Computed values

Compound  Symmetry  Functional  Volume [Å³ per atom]  measured
VOF (vanadium(III) oxyfluoride)  P41212, #92  PBEsol  10.7  -
Al8Pt5Ru3  Pm-3m, #221  LAK  14.0  -
NiPdCoFe  P4mm, #99  EAM (force field)  12.2  -
ordered MoS0.5Se1.5  Pm, #6  rev-vdW-DF2  20.3  -
PdPtTe2Se2  Pc, #7  SevenNet-0 (machine-learned potential)  22.6  -
Fe2USi2  I4/mmm, #139  SOGGA  13.8  -
Cu3Ni  R-3m, #166  EAM (force field)  11.6  -
C40 tantalum disilicide  -  PET-MAD-S 1.6 (machine-learned potential)  14.2  volume 14.47 Å³/atom (diffraction)
ordered Mg0.5Cd0.25Hg0.25Se  P3m1, #156  MACE-MPA-0 (machine-learned potential)  28.9  -
W  Im-3m  SG4  15.7  volume 15.85 Å³/atom (diffraction)
Al2IrRu3Ta2  P4mm, #99  PET-OMAD-S (machine-learned potential)  14.4  -
IrRhAl4  C2/m  r2SCAN  14.0  -
W2NbS3Te3  Cm, #8  r2SCAN+D3(BJ)  22.6  -
InAu6Pd  Fmmm, #69  PET-OMAD-S (machine-learned potential)  17.0  -
Al4AgNi3  R3m, #160  SevenNet-0 (machine-learned potential)  14.6  -
Cr3MnO8  Cm  r2SCAN0  10.6  -